monoclinic Ga₂AlPAs₂ in Cm
functional: PBE0
calculated smallest valence-to-conduction band gap at the same k-point: 2.824 eV

tetragonal AgZn₂InSe₄ in I-42m, -1.5% biaxial strain in the (001) plane
functional: DFT-HSE06
calculated smallest valence-to-conduction band gap at the same k-point: 1.455 eV
strain-induced change in total energy: 2.168 meV per atom
direction-averaged in-plane stress σip (positive for tension): -0.917 GPa

monoclinic Cu₂CdPbSTe₃ in Cm
functional: HISS
remark: doubtful
calculated smallest valence-to-conduction band gap at the same k-point: 0.477 eV

monoclinic Sb₂Ge₂O₇ in C2/m, at 12 GPa
functional: DSH
calculated smallest valence-to-conduction band gap at the same k-point: 3.193 eV

scheelite-type calcium molybdate in I4₁/a, +2% biaxial strain in the (110) plane
functional: DFT (LDA)
calculated smallest valence-to-conduction band gap at the same k-point: 3.166 eV
measured: unstrained CaMoO4 (I41/a): band gap 3.87 eV (powder, optical band gap)

rhombohedral CuGePS in R3m, on the lattice of CuGePSe
functional: HSEsol
remark: doubtful
calculated smallest valence-to-conduction band gap at the same k-point: 0.355 eV

nitratine (NaNO3) in R-3c
functional: DFT-r2SCAN
calculated smallest valence-to-conduction band gap at the same k-point: 3.935 eV

tetragonal Y₃Sc₂In₂N₇ in I4/mmm
functional: r2SCAN+D3(BJ)
calculated smallest valence-to-conduction band gap at the same k-point: 0.725 eV

trigonal Al₆P₄AsSb in P3m1
functional: LAK
calculated smallest valence-to-conduction band gap at the same k-point: 1.014 eV

rhombohedral Al₅N₂P₃ in R3m, -2.4% uniaxial strain along [11-20], other dimensions held
functional: HISS
calculated smallest valence-to-conduction band gap at the same k-point: 0.965 eV
strain-induced change in total energy: 6.105 meV per atom
σ (uniaxial, tension positive): -5.270 GPa

tetragonal NOClF₄ in I4cm, at 1.5 GPa
functional: HSE06+D3
calculated smallest valence-to-conduction band gap at the same k-point: 3.789 eV

tetragonal Ca₄GeTe₅ in I4/mmm
functional: DFT-r2SCAN
calculated smallest valence-to-conduction band gap at the same k-point: 1.210 eV

tetragonal LaBiO₂I₂ in P4mm
functional: r2SCAN+rVV10
calculated smallest valence-to-conduction band gap at the same k-point: 2.276 eV

monoclinic TiPtSSe₃ in Pm
functional: HSE06+D3(BJ)
calculated smallest valence-to-conduction band gap at the same k-point: 0.743 eV

triclinic Ag₂HgBr₂I₂ in P1, +1.5% biaxial strain in the (010) plane
functional: revM11
calculated smallest valence-to-conduction band gap at the same k-point: 6.688 eV

orthorhombic H₅NCl₂ in Imm2, at 2 GPa
functional: DD-r2SCANH
calculated smallest valence-to-conduction band gap at the same k-point: 9.280 eV